How well do first-principles methods describe Cs2PtC2 (P-3m1)?

Volume: calculated: MS2 29.12 Å³/atom; PET-OMAD-S (machine-learned potential) 28.01 Å³/atom; DFT-r2SCAN 29.25 Å³/atom; SCAN 28.89 Å³/atom; DFT-PBE 30.09 Å³/atom; optB88-vdW 29.8 Å³/atom; DFT-PBEsol 28.22 Å³/atom; TPSS 29.83 Å³/atom; rSCAN 29.32 Å³/atom; PET-OMat-S (machine-learned potential) 30.01 Å³/atom; DFT (LDA) 26.87 Å³/atom; AM05 29.06 Å³/atom; MACE-MPA-0 (machine-learned potential) 30.08 Å³/atom; DFT-HSE06 29.56 Å³/atom | expt.: 28.71 Å³/atom (diffraction)